Compound; Symmetry; System; Functional; Remark; Result; measured
fluorite-type CoSi2; Fm-3m; (111) surface, 18.6 Å film; DFT-LDA; -; N(E) within ~0.2 eV of EF 0.494 states/eV per atom; -
InGaAl2O6; Cm, no. 8; -; MACE-MPA-0 (machine-learned potential); -; average volume per atom 11.3 A^3/atom; -
PbGe3O8; Immm, no. 71; Ga_Ge center (site 2 of 2), 1 out of 6; GGA-PBEsol; doubtful; "total magnetization of the cell 0.376 μB; largest atomic spin magnetic moment 0.072 μB"; -
CdO; -; (001) film, about 7 Å thick, with Cu for the outermost Cd; GGA-PBE; -; "N(E) within ~0.2 eV of EF 0.817 states/eV per atom; spin polarization ratio near the Fermi energy -19.16 %; largest atomic spin magnetic moment 0.329 μB"; -
orthorhombic MgGeN2; Pna21; (010) surface, 16.6 Å film; GGA-PBEsol; -; surface energy γ 1.80 J m⁻²; -
TiO2(B); C2/m, no. 12; (100) surface, 11.6-Å-thick slab; PBE+U; -; E_vac − E_CBM 3.80 eV; TiO2 (phase not stated): electron affinity = 4.1 eV (from conduction band minimum versus vacuum)
Si3Ge2Sn; P3m1, no. 156; V_Sn (q = 0) center, biaxially strained by +1% in the (0001) plane (ordered-cell indices), supercell of 24 atoms; GGA-PBEsol; -; "mean outward relaxation of the nearest neighbours around the defect -0.786 Å; largest host-atom relaxation distance 2.718 Å"; -
In2PAs; P3m1, no. 156; (11-20) surface, 4.2-Å-thick slab; GGA-PBE; doubtful: it includes the strain energy of another functional's geometry; surface energy γ 0.40 J m⁻²; -
Ni3N; P6322; neutral N interstitial, 24-atom cell, Ni-rich; MACE-MPA-0 (machine-learned potential); -; ΔEf 1.37 eV; -
SnGeSe4; P-3m1; Ga substituting for Sn, 1 in 4; PBE+D3(BJ); doubtful; N(E) within ~0.4 eV of EF 0.355 states/eV per atom; -
MgCu2-type SrAl2; Fd-3m; neutral Al interstitial, 24-atom cell, Al-rich; GGA-PBEsol; doubtful; ΔEf 2.06 eV; -
AlB2-type TaB2; P6/mmm; -; rev-vdW-DF2; doubtful: it includes the strain energy of another functional's geometry; E_form -0.68 eV per atom; formation enthalpy = -52 kcal/mol (AlB2 type, 298 K)
TiSiN2O; Cm, no. 8; -; PBE+U; -; theoretical energy gap 2.45 eV; -
HfTiO4; I-4m2, no. 119; (100) surface, 5.9-Å-thick slab; HSE; -; theoretical minimum direct band gap 4.367 eV; -
Cs5ClBr4; I4/m, no. 87; (100) surface, 16.9-Å-thick slab; PET-OMAD-S (machine-learned potential); -; surface energy γ 0.11 J m⁻²; -
GaSe; -; sheet; DFT-LDA; -; E_vac − E_CBM 3.97 eV; -
HfSn2GeO8; P2/m, no. 10; -; mBJ; -; hole conductivity effective mass (directional harmonic mean) 1.931 mₑ; -
gamma-P3N5; -; Ge_P center (4-fold site), 1 out of 12; GGA-PBEsol; -; substitution energy 3.43 eV; -
VCo2Si6; P-3m1, no. 164; -; GGA-PBE; -; "lattice parameter a 3.652 Å; c 10.66 Å"; -
Ta2AsP; Imm2, no. 44; (100) surface, 5.0-Å-thick slab; r²SCAN; -; N(E) within ~0.2 eV of EF 0.590 states/eV per atom; -
Fe3Co2; R-3m, no. 166; -; DFT-LDA; -; theoretical energy gap 0.00 eV; -
β-ZrNCl; -; two-dimensional structure, layer number N = 1; rev-vdW-DF2; -; ionization energy 6.85 eV; -
GaBAsSb; R3m, no. 160; (11-20) surface, 3.8-Å-thick slab; DFT-LDA; -; "mean nearest-neighbour distance 2.136 Å; geometric slab thickness excluding atomic radii 2.570 Å; shortest nearest-neighbor distance 1.995 Å"; -
rock salt YP; Fm-3m, no. 225; -; r²SCAN; -; average volume per atom 22.9 A^3/atom; volume = 22.69 Å³/atom (diffraction)
chalcopyrite ZnSnP2; I-42d; Sb substituting for Sn, 1 in 8; PET-OMat-S+D3(BJ) (machine-learned potential); -; substitution energy 1.10 eV; -
Hf3SSe2Te3; Cm, no. 8; two-dimensional structure, layer number N = 1; PBE+D3(BJ); -; cleavage energy 0.45 J m⁻²; -
MnP-type PtSi; -; (001) surface, 12.0-Å-thick slab; GGA-PBE; -; surface energy γ 1.43 J m⁻²; -
cubic Mo4GaSe8; -; -; MACE-MPA-0 (machine-learned potential); -; E_form -0.60 eV per atom; -
Mg3ZnO4; Cmmm; neutral Mg-on-Zn antisite, under -1% of biaxial strain in the (001) plane ({110} on the underlying cubic axes), 32-atom cell, from the pure elements; SevenNet-l3i5 (machine-learned potential); -; ΔEf -2.83 eV; -
GaAlN2; R-3m; (11-20) surface, 8.8 Å film; GGA-PBEsol; -; "mean nearest-neighbour distance 1.963 Å; geometric slab thickness excluding atomic radii 7.203 Å; shortest nearest-neighbor distance 1.914 Å"; -
AuCu3-type LuPd3; -; (111) surface, 9.3-Å-thick slab; rev-vdW-DF2; -; N(E) within ~0.2 eV of EF 0.550 states/eV per atom; -
Na2Te; Fm-3m, no. 225; -; PET-OMat-S (machine-learned potential); -; average volume per atom 32.9 A^3/atom; volume = 32.60 Å³/atom (diffraction)